formula; symmetry; system; method; remark; result; measured
CuPtF₆; No. 163; -; PBEsol; -; net magnetization 0.1 μB per atom; -
Pb6Se5Te; C2/m; at 2 GPa; HSE06; -; theoretical E_g 0.7 eV; -
LiCuCl3; Cmc21; -; HSE06+D3(BJ); -; max. atomic spin moment m_s 0.654 Bohr magnetons; -
RbAu2As; Cmcm; -; HLE16; -; harmonic mean of the directional hole effective masses 1.002 m_e; -
Mn₈N; No. 225; -; vdW-DF-cx; doubtful; volume 10 Å3/atom; -
In₃AlP₃As; No. 156; -2.25% biaxial strain in the (0001) plane, other dimensions held; r²SCAN+D4; -; theoretical minimum direct band gap 1.201 eV; -
Ta₂MoSi₂C₅; No. 156; -; SCAN+rVV10; -; theoretical E_g 0.0 eV; -
CaCoNiSn2; I-4m2; -; r²SCAN; -; "electronic density of states near the Fermi level (within about 0.2 eV) 0.500 states/eV per atom; spin polarisation of the electronic states near the Fermi level 3.42 %; Hill shear modulus 24.81 GPa; VRH-averaged elastic modulus E 66.99 GPa; elastic modulus C11 124.7 GPa; elastic modulus C12 33.82 GPa"; -
Rh₃CuAl₄; No. 123; -; SevenNet-0 (machine-learned potential); without LO-TO splitting; highest phonon wavenumber at q = 0 (without LO–TO splitting) 355 1/cm; -
half-Heusler YNiBi; -; +1% biaxial strain in the (001) plane; r²SCAN; -; lowest zone-center optical phonon frequency (negative if imaginary) 141.2 1/cm; -
delafossite AgAlO₂; No. 166; -0.75% uniaxial strain along [11-20]; SevenNet-l3i5 (machine-learned potential); -; volume 11 Å3/atom; unstrained AgAlO2 (P63/mmc): volume 11.09 Å³/atom (diffraction)
Mn₂CoSi₃; No. 65; +1.5% uniaxial strain along [100]; r²SCAN; -; net magnetization 0.0 μB per atom; -
Fe₃SnGe; No. 166; spins parallel; PBEsol+SOC; -; net magnetization 1.1 μB per atom; -
CrNi₃; No. 47; -; LDA; doubtful; net magnetization 0.0 μB per atom; -
MnCr₂GeS₆; No. 146; R3 order with 38% unlike pairs; PET-OMat-S (machine-learned potential); -; θ_D from elastic constants 436.0 K; -
Y4CoCuS2; Amm2; -1.5% biaxial strain in the (001) plane; r²SCAN; -; theoretical E_g 0.0 eV; -